{"compound": "NaCl-type iron mononitride", "method": "MACE-MPA-0 (machine-learned potential)", "remark": "not the ground state", "volume [Å³/atom]": 8.5, "experiment": "FeN (F-43m): volume 9.99 Å³/atom (diffraction)"}
{"compound": "monoclinic YLuTa2O8", "space_group": "P2, No. 3", "method": "MACE-MPA-0 (machine-learned potential)", "volume [Å³/atom]": 12.6}
{"compound": "trigonal PbZnNCl", "space_group": "P3m1, No. 156", "method": "PBE0", "computed smallest direct gap [eV]": 3.354}
{"compound": "2H-WSe2", "space_group": "P63/mmc", "method": "r2SCAN+rVV10", "lowest optical phonon at the zone centre (negative if imaginary) [cm⁻¹]": 21.79}
{"compound": "rhombohedral bismuth monotelluride", "space_group": "R-3m, No. 166", "system": "-0.5% biaxial strain in the (0001) plane", "method": "MACE-MPA-0 (machine-learned potential)", "remark": "doubtful: it relaxed to a cell whose proportions differ from the given one's by over 8%", "volume [Å³/atom]": 34.3, "experiment": "unstrained BiTe (P-3m1): volume 33.94 Å³/atom (diffraction)"}
{"compound": "cubic barium difluoride", "space_group": "Fm-3m, No. 225", "system": "on the lattice of SrF2", "method": "DFT (PBE)", "remark": "doubtful", "lowest optical phonon at the zone centre (negative if imaginary) [cm⁻¹]": 282.1}
{"compound": "monoclinic TiGe2O6", "space_group": "C2, No. 5", "method": "DFT (r2SCAN)", "remark": "doubtful", "hole mass (harmonic mean over directions) [m_e]": 3.951}
{"compound": "In2S3", "space_group": "R-3m", "system": "-0.75% biaxial strain in the (0001) plane", "method": "PBE+D3(BJ)", "remark": "without LO-TO splitting", "top optical phonon [cm-1]": 293, "experiment": "unstrained In2S3 (tetragonal defect spinel, I41/amd): highest zone-centre phonon 367 cm⁻¹ (Raman scattering)"}
{"compound": "spinel trisilicon tetranitride", "system": "at 3 GPa", "method": "DFT (PBEsol)", "lattice constant a [Å]": 7.722, "density [g/cm³]": 4.047, "mean distance to the nearest neighbour [Å]": 1.801, "shortest distance from N to its first shell of neighbours [Å]": 1.771, "longest distance from N to its first shell of neighbours [Å]": 1.875, "change in volume [%]": -0.945, "experiment": "Si3N4 (cubic spinel (gamma), Fd-3m) at ambient pressure: a = 7.738 Å (powder, quoted from earlier experiment); Si3N4 (γ (cubic spinel), Fd-3m) at ambient pressure: density 4.012 g/cm³ (polycrystal)"}
{"compound": "cadmium thiochromite thiospinel", "system": "spins ferromagnetic", "method": "DFT (r2SCAN)", "largest spin moment on one atom [μB]": 3.015, "experiment": "CdCr2S4 (normal cubic spinel, Fd-3m): ordered moment 3 μB (single crystal, for Cr, 2 K, SQUID magnetometry)"}
{"compound": "trigonal MnVCS", "space_group": "P3m1, No. 156", "system": "+2.4% biaxial strain in the (0001) plane, other dimensions held", "method": "DFT (PBE)", "net moment [μB/atom]": 0.54}
{"compound": "tetragonal yttrium orthotantalate", "space_group": "I-4m2, No. 119", "method": "SevenNet-l3i5 (machine-learned potential)", "volume [Å³/atom]": 15.1, "experiment": "YTaO4 (P2/c): volume 12.21 Å³/atom (diffraction)"}
{"compound": "delafossite copper indium oxide", "method": "DFT (PBEsol)", "lowest optical phonon at the zone centre (negative if imaginary) [cm⁻¹]": 123.5}
{"compound": "monoclinic disilver carbonate", "space_group": "P2_1/m, No. 11", "system": "-0.8% uniaxial strain along [010]", "method": "DFT (PBEsol)", "remark": "doubtful", "hole mass (harmonic mean over directions) [m_e]": 1.062}
{"compound": "rocksalt neodymium monosulfide", "method": "DFT (r2SCAN)", "net moment [μB/atom]": 1.77}
{"compound": "rhombohedral TiSi4C5", "space_group": "R3m, No. 160", "method": "mBJ", "computed band gap [eV]": 1.45}
{"compound": "orthorhombic YScGaN3", "space_group": "Imm2, No. 44", "system": "at 15 GPa", "method": "DFT (PBE)", "computed band gap [eV]": 0.86}
{"compound": "Na2Ti2Sb2O", "space_group": "I4/mmm", "system": "+3.6% biaxial strain in the (110) plane", "method": "DFT (PBE)", "lattice constant a [Å]": 4.170, "lattice constant c [Å]": 17.46, "density [g/cm³]": 4.396, "mean distance to the nearest neighbour [Å]": 2.608, "shortest distance from Sb to its first shell of neighbours [Å]": 2.923, "longest distance from Sb to its first shell of neighbours [Å]": 3.665, "experiment": "unstrained Na2Ti2Sb2O (I4/mmm): a = 4.144, c = 16.561 Å"}
{"compound": "rhombohedral YSc2Al2N5", "space_group": "R-3m, No. 166", "method": "hybrid DFT (HSE06)", "computed smallest direct gap [eV]": 2.553}
{"compound": "GeWO5", "space_group": "I4mm", "system": "at 8 GPa", "method": "MACE-MPA-0 (machine-learned potential)", "volume [Å³/atom]": 15.7}
{"compound": "rhombohedral ordered Si0.5Ge0.5", "space_group": "R-3m, No. 166", "system": "+0.5% biaxial strain in the (0001) plane", "method": "DFT (PBEsol)", "lowest optical phonon at the zone centre (negative if imaginary) [cm⁻¹]": 73.03}
{"compound": "Na3LiFe4S8", "space_group": "P1", "method": "DFT (PBEsol)", "net moment [μB/atom]": 0.00}
{"compound": "trigonal Al3PAs2", "space_group": "P3m1, No. 156", "method": "PET-OMat-S (machine-learned potential)", "energy of formation [eV/atom]": -0.52}
{"compound": "orthorhombic PdCo2Ni", "space_group": "Pmm2, No. 25", "method": "vdW-DF-C09", "volume [Å³/atom]": 11.7}
{"compound": "Janus SnSSe", "space_group": "P3m1, No. 156", "system": "+0.5% biaxial strain in the (0001) plane", "method": "PBEsol+D3(BJ)", "computed band gap [eV]": 0.45, "experiment": "SnSSe (alloy, P-3m1): band gap 1.59 eV (nanostructure, diffuse reflectance)"}
{"compound": "tetragonal Ba4MnO5", "space_group": "I4/m, No. 87", "method": "PBE+U", "volume [Å³/atom]": 19.5}
{"compound": "ZrIr4Ag", "space_group": "F-43m", "method": "DFT (PBE)", "remark": "doubtful: it includes the strain energy of another functional's geometry", "energy of formation [eV/atom]": -0.19}
{"compound": "rhombohedral BaSrOS", "space_group": "R3m, No. 160", "method": "HSE06@PBE", "computed band gap [eV]": 3.36}
{"compound": "hexagonal ordered W0.5Mo0.5S2", "space_group": "P-6m2, No. 187", "system": "+2% uniaxial strain along [11-20]", "method": "PET-OMAD-S+D3(BJ) (machine-learned potential)", "remark": "without LO-TO splitting", "top optical phonon [cm-1]": 462}
{"compound": "Chevrel-phase LiMo6Se8", "method": "vdW-DF-cx", "volume [Å³/atom]": 20.2}
{"compound": "trigonal Ge2SbGaTe5", "space_group": "P3m1, No. 156", "system": "+3% biaxial strain in the (0001) plane, other dimensions held", "method": "rev-vdW-DF2", "energy relative to the unstrained cell [meV/atom]": 14.10, "mean in-plane stress, positive in tension [GPa]": 2.578}
{"compound": "cubic trihafnium tetranitride", "space_group": "Fd-3m, No. 227", "method": "DFT (PBEsol)", "remark": "doubtful", "computed band gap [eV]": 0.78, "experiment": "Hf3N4 (I-43d): band gap 1.8 eV (at an unstated temperature, by x-ray absorption and emission)"}